Calculated properties

* monoclinic Sc2InGaS6 in Cm, biaxially strained by +2% in the (001) plane: PET-OMat-S (machine-learned potential) volume per atom 23 Å³ per atom
* tetragonal Sm2TiAlO6 in P4/mmm, 4.5 GPa: PBE volume per atom 11 Å³ per atom
* rhombohedral HgZnS2 in R3m, biaxially strained by +3% in the (0001) plane: LDA volume per atom 22 Å³ per atom
* trigonal MgZnO2 in P-3m1, +2.4% [11-20] uniaxial strain: optB86b-vdW+U volume per atom 9 Å³ per atom
* orthorhombic IrAgCuIn in Pmmm, biaxially strained by -0.75% in the (001) plane: r2SCAN volume per atom 16 Å³ per atom
* tetragonal TlInTe5 in I-4, I-4 ordering, 33% unlike pairs: PBE+D3(BJ) volume per atom 34 Å³ per atom
* MgO in Fm-3m, -2.4% biaxial strain in the (001) plane: PBE volume per atom 9 Å³ per atom; vs measured: unstrained MgO (Fm-3m): volume = 9.34 Å³/atom (296 K, diffraction)
* hexagonal ZrVN2 in P-6m2: PBE volume per atom 12 Å³ per atom
* L10 PdFe in P4/mmm, ↑↓↑↓ spin stacking of (001) planes: PBEsol volume per atom 13 Å³ per atom
* cubic MnRh in Pm-3m: r2SCAN volume per atom 14 Å³ per atom; vs measured: volume = 14.10 Å³/atom (diffraction)
* Si4GeSn3 in R3m: PET-MAD-S 1.6 (machine-learned potential) volume per atom 26 Å³ per atom
* orthorhombic Pd3AuCu4 in Pmm2, -2% [001] uniaxial strain: EAM (force field) volume per atom 14 Å³ per atom
* In2AlAs2Sb in Imm2, +2% uniaxial strain along [001]: LDA volume per atom 28 Å³ per atom
* Al2TeSe in R3m: PBE+D3(BJ) volume per atom 27 Å³ per atom
* SiO2 in P6222, -1.2% biaxial strain in the (0001) plane: Tersoff (force field) volume per atom 14 Å³ per atom; vs measured: unstrained SiO2 (P6222): volume = 13.23 Å³/atom (diffraction)
* monoclinic Ga6Se7 in P2_1/m, 4 GPa: LDA volume per atom 19 Å³ per atom
* tetragonal lanthanum oxychloride in P4/nmm: PET-OMat-S+D3(BJ) (machine-learned potential) volume per atom 19 Å³ per atom; vs measured: volume = 19.46 Å³/atom (diffraction)
* Ti5Ga4 in P63/mcm, +3% uniaxial strain along [0001]: MACE-MPA-0 (machine-learned potential) volume per atom 16 Å³ per atom; vs measured: unstrained Ti5Ga4 (P63/mcm): volume = 16.21 Å³/atom (diffraction)
* Mo in Im-3m, -1.2% uniaxial strain along [111]: PBE volume per atom 16 Å³ per atom; vs measured: unstrained Mo (Im-3m): volume = 15.57 Å³/atom (diffraction)
* HfVS4 in P-6m2, spins ferromagnetic: PBE+D3(BJ) volume per atom 19 Å³ per atom
* RbYCr2O6 in P4/mmm, spins ferromagnetic: PBE volume per atom 11 Å³ per atom
* CuAu-ordered Ga2PAs: SevenNet-0 (machine-learned potential) volume per atom 22 Å³ per atom
* MgCd2Se3 in Cmc21: PBEsol volume per atom 27 Å³ per atom
* cubic diamond (carbon), biaxially strained by -3% in the (001) plane: PBEsol volume per atom 5 Å³ per atom; vs measured: unstrained C (Fd-3m): volume = 5.67 Å³/atom (293 K, diffraction)
* monoclinic indium(III) antimonide in C2/m: r2SCAN volume per atom 27 Å³ per atom; vs measured: InSb (F-43m): volume = 34.12 Å³/atom (diffraction)
* rhombohedral Ga2Al5P2As5 in R3m, -1.5% [1-100] uniaxial strain: PET-MAD-S 1.6 (machine-learned potential) volume per atom 22 Å³ per atom
* monoclinic Ag2In in Cm, biaxially strained by -2.4% in the (001) plane: r2SCAN volume per atom 19 Å³ per atom
* Cs2ClBr in C2/m, +1.6% biaxial strain in the (001) plane: PBEsol volume per atom 44 Å³ per atom
* tetragonal TaNbRu2 in I4/mmm, 7.5 GPa: PET-MAD-S 1.6 (machine-learned potential) (remark: doubtful: it relaxed to a cell whose proportions differ from the given one's by over 8%) volume per atom 15 Å³ per atom
* Ge3C in P63mc: PBE volume per atom 18 Å³ per atom
* orthorhombic Fe2PtNi in Cmmm, biaxially strained by -3% in the (010) plane: MACE-MPA-0 (machine-learned potential) volume per atom 13 Å³ per atom
* rutile GeO2 in P42/mnm: PBE volume per atom 10 Å³ per atom; vs measured: volume = 9.20 Å³/atom (diffraction)